How well do first-principles methods describe C5H4ClNO2 (P21/c)?

Volume. Calculations give 10.66 Å³/atom with r²SCAN+rVV10. Measurements give 11.56 Å³/atom (298 K, diffraction).